compound & space group & case & method & remark & result & measured \\
\hline
Sr2F3Cl & R3m & - & DFT-PBEsol & - & low-frequency dielectric constant 6.7 & - \\
SrO2 & I4/mmm & - & DFT-r2SCAN & - & C33 134.3 GPa; C44 36.41 GPa; ν_VRH 0.262; longitudinal wave speed c_L in a polycrystal 5.654 km s⁻¹; transverse elastic wave velocity in the polycrystal 3.211 km s⁻¹; elastic Debye temperature θ_D 441.7 K & - \\
LaMnBiO & P4/nmm & P = 4 GPa & DFT-HSE06 & - & total magnetic moment per atom 0.00 Bohr magnetons per atom & - \\
Cd2Sn3O8 & C2/m & - & DFT-PBEsol & - & V/N 13.7 Å3/atom & - \\
MgZn4O5 & R3m & +1% biaxial strain in the (0001) plane, other dimensions held & DFT-PBEsol & - & conduction-band effective mass 0.17 m_e & - \\
Ge2Sb2Te5 & Cm & +1.2% [010] uniaxial strain & SevenNet-0 (machine-learned potential) & - & E(ε) − E(0) 1.317 meV/atom; uniaxial stress (tension positive) 1.077 GPa & - \\
zircon (ZrSiO4) & - & -1.5% [110] uniaxial strain & DFT-PBEsol & - & theoretical energy gap 4.55 eV & unstrained ZrSiO4 (I41/amd): band gap = 7.1 eV (estimate from synchrotron-excited luminescence spectra) \\
MgLa6Al & P4/mmm & +3% [001] uniaxial strain & PW91 & - & density of states within about 0.2 eV of the Fermi energy 1.324 states/eV per atom & - \\
Ta2TiNbO8 & Imm2 & - & PET-OMat-S (machine-learned potential) & - & arithmetic mean of the Voigt and Reuss shear moduli 92.44 GPa; isotropic Young's modulus in the Voigt–Reuss–Hill (VRH) scheme 243.3 GPa & - \\
CrWN2 & P-3m1 & -1% [0001] uniaxial strain & DFT-PBEsol & doubtful & density of states within about 0.2 eV of the Fermi energy 0.643 states/eV per atom; mean Fermi velocity ⟨v_F⟩ 4.575 10⁵ m/s; E(ε) − E(0) 2.120 meV/atom; uniaxial stress (tension positive) -7.404 GPa & - \\
CSiO4 & I4_1md & -2.4% [110] uniaxial strain & DFT-r2SCAN & - & theoretical smallest valence-to-conduction band gap at the same k-point 5.923 eV & - \\
NaAuC2N2 & R-3 & - & DFT-r2SCAN & - & ρ 4.357 g/cc; nearest-neighbor distance averaged over all atoms 1.524 Å; cell parameter a 6.496 Å; c lattice constant 25.53 Å; mean distance between the sodium site and the 6 closest atoms 2.529 Å & - \\
RuCuAl & Fmmm & +0.8% [001] uniaxial strain & DFT-PBEsol & - & d_max from Ru to its first coordination shell 2.932 Å; avg. transverse strain ε_T -0.253 % & - \\
NiPd5Ge2Si & Pm & - & DFT-PBE & - & density of states within about 0.2 eV of the Fermi energy 0.247 states/eV per atom & - \\
Ga4Cl7 & R-3m & - & DFT-r2SCAN & - & cell parameter a 6.930 Å; c lattice constant 42.95 Å; ρ 2.939 g/cc; nearest-neighbor distance averaged over all atoms 2.412 Å; shortest bond length from Cl to its first coordination sphere 2.176 Å; d_max from Cl to its first coordination shell 2.372 Å & - \\
cubic SrTiO3 & Pm-3m & +0.8% [110] uniaxial strain & rigid-ion Morse (force field) & - & V/N 12.1 Å3/atom & unstrained SrTiO3 (Pm-3m): volume = 11.85 Å³/atom (diffraction) \\
EuAgNiP2 & I-4m2 & - & DFT-PBEsol & - & total magnetic moment per atom 1.35 Bohr magnetons per atom & - \\
lonsdaleite (C) & P63/mmc & - & DFT-PBEsol & - & C33 1346 GPa; C44 464.6 GPa; ν_VRH 0.077; empirical Vickers hardness estimate 80.91 GPa; longitudinal wave speed c_L in a polycrystal 18.13 km s⁻¹; transverse elastic wave velocity in the polycrystal 12.28 km s⁻¹ & C (cubic, Fd-3m): transverse speed of sound = 12.31 km/s (298 K, quasi-isotropic); C (diamond, Fd-3m): Poisson's ratio = 0.069 (CVD diamond), longitudinal speed of sound = 18000 m/s; C (phase not stated): Vickers hardness = 8000 kgf/mm², or 78.45 GPa \\
NiGaZn2 & P4/mmm & (001)-plane biaxial strain: +0.5% & DFT-PBEsol & - & density of states within about 0.2 eV of the Fermi energy 0.393 states/eV per atom & - \\
B4 MgO & - & +1.6% [0001] uniaxial strain & DFT-PBE & - & theoretical energy gap 3.08 eV & unstrained MgO (Fm-3m): band gap = 7.77 eV \\
TaMoCo6 & P4/mmm & - & PET-OMat-S (machine-learned potential) & - & ΔH_f -0.13 eV/atom & - \\
Rb4CdAsP & R3m & - & HSE06@PBE & - & theoretical smallest valence-to-conduction band gap at the same k-point 1.299 eV & - \\
InGaPSb & P3m1 & - & MACE-MPA-0+D3(BJ) (machine-learned potential) & without LO-TO splitting & highest phonon wavenumber at q = 0 (without LO–TO splitting) 332 cm^-1 & - \\
Al4PAs3 & Amm2 & +5.4% shear strain between [001] and [010] & DFT-PBEsol & - & theoretical smallest valence-to-conduction band gap at the same k-point 1.066 eV & - \\